Simulation summary

| Crystal | Space group | System | Theory | Result | lab value |
|---|---|---|---|---|---|
| Ruddlesden-Popper PbBa₂O₄ | I4/mmm | - | DFT-r2SCAN | volume per atom 17.8 Å³ per atom | volume = 17.44 Å³/atom (diffraction) |
| BN | Fmm2 | isolated sheet, 1 monolayer | HSE06@PBE | ionization potential 6.64 eV | - |
| Ga₄TeSe₃ | Cm | - | r²SCAN+D3(BJ) | mh* (harmonic average over directions) 0.299 m₀ | - |
| Hf3Ti2CN4 | R3m | - | MACE-MPA-0 (machine-learned potential) | Voigt–Reuss–Hill shear modulus 162.8 GPa; E_Hill 406.4 GPa; c11 491.4 GPa; c12 167.2 GPa; c13 161.2 GPa; c33 458.7 GPa | - |
| InScS3 | P63/mmc | (10-10) surface, 14.4 Å film | DFT-PBE | surface energy per unit area 0.43 J m⁻² | - |
| InGaN2 | P3m1 | (11-20) surface, 10.1 Å film | RPBE | ionization potential 5.08 eV | - |
| Co₇Hf₄Ge₆ | Im3̄m | - | DFT-PBE | D(E) averaged from about 0.4 eV below to about 0.4 eV above EF 0.481 states/eV per atom | - |
| BeAgGaS3 | P-1 | (100) surface, 9.7 Å film | DFT (LDA) | average nearest-neighbour interatomic distance 2.154 Å; extent of the slab's atomic coordinates along the surface normal 8.547 Å; min. internuclear distance 1.979 Å | - |